Simulation summary

[DFT-PBEsol] BaSrZn4In2Ga2 (Amm2): volume = 22.3 Å³/atom
[optB88-vdW] K2InF5 (P4/mmm): effective mass of electrons = 0.66 m₀
[DFT-PBEsol] lanthanum orthoantimonate (LaSbO4) (I41/a): lowest q = 0 optical phonon frequency ν_opt (minus sign if imaginary) = 75.84 cm-1, mean clamped-ion dielectric constant = 4.511, n_avg (long-wavelength limit, mean over directions) = 2.124, double refraction (n_e − n_o) = -0.018
[vdW-DF-cx] HfTa2TiN2 (Pm): calculated E_gap = 0.00 eV
[DFT-PBEsol] ScTl2InCl6 (R3): lowest q = 0 optical phonon frequency ν_opt (minus sign if imaginary) = 32.07 cm-1, mean clamped-ion dielectric constant = 4.096, n_avg (long-wavelength limit, mean over directions) = 2.024
[AM05] SnGeO4 (Cmmm), (001)-plane biaxial strain: +1.5%: volume = 11.3 Å³/atom
[DFT-PBEsol] In2SnTe (I-42d): Hill shear modulus = 15.47 GPa, Hill Young's modulus E_H = 40.55 GPa, single-crystal elastic constant C11 = 48.31 GPa, single-crystal elastic constant C12 = 29.86 GPa, single-crystal elastic constant C13 = 28.65 GPa, single-crystal elastic constant C33 = 50.28 GPa
[HISS] HfRh2Ga (I4/mmm): lowest q = 0 optical phonon frequency ν_opt (minus sign if imaginary) = 143.8 cm-1
[HSEsol] Na2IrNi (R3m): DOS within ~0.2 eV of E_F = 0.293 states/eV per atom, spin polarization P close to the Fermi level = -48.79 %, largest single-site spin moment (m_max) = 0.939 μB
[DFT-PBEsol] Zr3CuZn2 (P4/mmm): compression modulus = 121 GPa
[DFT (r2SCAN)] Ti4Fe (I4/m): lowest q = 0 optical phonon frequency ν_opt (minus sign if imaginary) = 81.40 cm-1
[r2SCAN+rVV10] WPt2S2Se4 (P3m1): volume = 20.8 Å³/atom
[hybrid DFT (HSE06)] MgZn3Se4 (P-4m2), same cell size and shape as MgZn3S4: calculated E_gap = 3.34 eV
[PET-OMat-S (machine-learned potential)] B3As2Sb (P3m1), (10-10)-plane biaxial strain: -0.75%: volume = 15.3 Å³/atom
[DFT (r2SCAN)] Co2Sn2Ge (P-3m1): DOS within ~0.2 eV of E_F = 0.549 states/eV per atom
[DFT (r2SCAN)] Cs4Cu4Te3Se (Cm), -1.5% uniaxial strain along [100]: maximum first-shell bond length around selenium = 2.270 Å, average transverse strain = 0.443 %
[hybrid DFT (HSE06)] VRuCuZn (F-43m) (remark: doubtful): lowest q = 0 optical phonon frequency ν_opt (minus sign if imaginary) = 152.7 cm-1
[DFT-PBEsol] Ga4AlN2As3 (R3m) (remark: without LO-TO splitting): highest Γ-point phonon frequency = 586 cm-1
[hybrid DFT (HSE06)] Zn4S3Te (R3m), -4.5% uniaxial deformation along [0001], cell otherwise fixed: average nearest-neighbor distance = 2.336 Å, minimum first-shell coordination distance d_min of S = 2.282 Å, maximum first-shell bond length around sulfur = 2.372 Å
[DFT (r2SCAN)] GaAsO4 (I41/amd): theoretical density = 5.579 g/cc, average nearest-neighbor distance = 1.733 Å, a = 6.313 Å, unit-cell edge length c = 6.233 Å, Ga-site bond length averaged over the 8 nearest neighbours = 2.145 Å; vs expt.: GaAsO4 (hexagonal, P3121): density = 4.2 g/cm³
[hybrid DFT (HSE06)] ZrV3C4 (Pm-3m): compression modulus = 298 GPa
[hybrid DFT (HSE06)] Ca3PbO5 (P-43m): calculated E_gap = 1.64 eV
[DFT (LDA)] Au2AgZn (P4mm): ΔE_f = -0.12 eV/atom
[BEEF-vdW] Ca3SiO (Imma): volume = 21.3 Å³/atom; vs expt.: Ca3SiO (Pnma): volume = 20.98 Å³/atom (diffraction)
[PET-OMat-S (machine-learned potential)] LaCuZn2Al (Imm2): ΔE_f = -0.35 eV/atom
[PET-MAD-S 1.6 (machine-learned potential)] VRuPtPd (Pmmm), same cell size and shape as TaRuPtPd: lowest q = 0 optical phonon frequency ν_opt (minus sign if imaginary) = -98.82 cm-1
[WC] stannic selenide (SnSe2) (Fdd2): volume = 30.8 Å³/atom; vs expt.: SnSe2 (P-3m1): volume = 25.73 Å³/atom (diffraction)
[DD-r2SCANH] Ba2STe (R-3m): calculated E_gap = 2.86 eV
[DFT-PBEsol] RbHgGaF6 (P312): compression modulus = 30 GPa
[BEEF-vdW] chalcopyrite cadmium germanium diphosphide (I-42d): volume = 23.4 Å³/atom; vs expt.: volume = 22.15 Å³/atom (diffraction)
[PET-OMat-S (machine-learned potential)] Hf4NbVC6 (C2/m): volume = 11.7 Å³/atom
[rVV10] Sc3BiSeTe5 (Cm), (100)-plane biaxial strain: +1%: E_strain = 1.500 meV atom⁻¹, average in-plane stress (tensile positive) = 0.756 GPa